First-principles data

Compound & Symmetry & Case & Method & Remark & Result & lab value \\
\hline
CoTiCl6 & R-3 & on the lattice of MnTiCl6 & hybrid DFT (HSE06) & - & maximum spin magnetic moment on a single atom 2.716 μ_B; median energy of optical transitions 6.780 eV & - \\
rhombohedral V$_{2}$O$_{3}$ & - & - & PET-OMat-S (machine-learned potential) & - & V/N 10.7 Å³/atom & volume = 9.88 Å³/atom (diffraction) \\
Pt$_{2}$CoAl$_{2}$ & I4/mmm & using the Ru$_{2}$CoAl$_{2}$ cell parameters & DFT (PBEsol) & - & electronic DOS in a window of about ±0.2 eV centered on the Fermi energy 0.927 states/eV per atom; near-E$_{F}$ spin polarization -68.55 %; maximum spin magnetic moment on a single atom 1.557 μ_B & - \\
Hf$_{2}$Ir$_{2}$Co$_{2}$InGa & P$\bar{4}$m2 & +1% (001) biaxial strain & DFT (r2SCAN) & - & V/N 15.7 Å³/atom & - \\
Hg$_{2}$Zn$_{3}$S$_{3}$Te$_{2}$ & R3m & - & MACE-MPA-0 (machine-learned potential) & - & lowest q = 0 optical phonon frequency ν$_{opt}$ (minus sign if imaginary) 19.80 cm^-1 & - \\
In$_{8}$AlGaP$_{6}$Bi$_{4}$ & C2 & - & PET-OMAD-S (machine-learned potential) & - & formation energy from the elements -0.06 eV per atom & - \\
InSc$_{3}$N$_{4}$ & R3m & +2.4% (0001) biaxial strain & hybrid DFT (HSE06) & - & calculated lowest direct bandgap 2.741 eV & - \\
TiAlCo$_{2}$ & P4/mmm & - & LAK & doubtful: it includes the strain energy of another functional's geometry & formation energy from the elements -0.43 eV per atom & TiAlCo2 (Fm-3m): formation enthalpy = -220 kJ/mol (powder, 298 K, high-temperature direct synthesis calorimetry) \\
Ba$_{2}$PtFeZn$_{6}$ & Fm$\bar{3}$m & at 4 GPa & DFT (r2SCAN) & - & unit cell dimension a 9.451 Å; density 7.221 g/cm³; ⟨d$_{NN}$⟩ 2.504 Å; smallest first-neighbour distance of platinum 2.455 Å; first-shell Pt bond distance (max.) 2.455 Å; relative change in volume ΔV/V$_{0}$ -5.166 % & - \\
Fe$_{5}$Ni$_{6}$Al & Immm & +1.5% [001] uniaxial strain, lateral dimensions fixed & hybrid DFT (HSE06) & - & electronic DOS in a window of about ±0.4 eV centered on the Fermi energy 0.283 states/eV per atom; near-E$_{F}$ spin polarization -24.02 %; maximum spin magnetic moment on a single atom 3.362 μ_B & - \\
Sr3CaO & Pm-3m & - & r²SCAN+SOC & - & electronic DOS in a window of about ±0.2 eV centered on the Fermi energy 0.507 states/eV per atom & - \\
Si$_{4}$H$_{8}$N$_{2}$S$_{2}$ & C2/c & - & hybrid DFT (HSE06) & - & calculated band-gap energy 4.28 eV & - \\
NiAg$_{4}$Al$_{5}$ & P3m1 & -2% (0001) biaxial strain & EAM (force field) & doubtful: it relaxed to a cell whose proportions differ from the given one's by over 8% & strain energy 8.534 meV/atom; ⟨σ$_{∥}$⟩ (tension positive) -4.382 GPa & - \\
Co5Ni & Cmmm & +0.8% uniaxial strain along [100] & SevenNet-0 (machine-learned potential) & - & V/N 10.9 Å³/atom & - \\
ZnP$_{2}$ & Pna2$_{1}$ & - & DFT (r2SCAN) & - & conduction-band effective mass 0.48 m_e & - \\
ZrAuSb & Pnma & - & DFT (PBEsol) & - & density 10.87 g/cm³; ⟨d$_{NN}$⟩ 2.811 Å; unit cell dimension a 6.731 Å; lattice parameter b 4.042 Å; c-axis length 9.212 Å; average Au-site bond length (4 nearest neighbors) 2.776 Å & - \\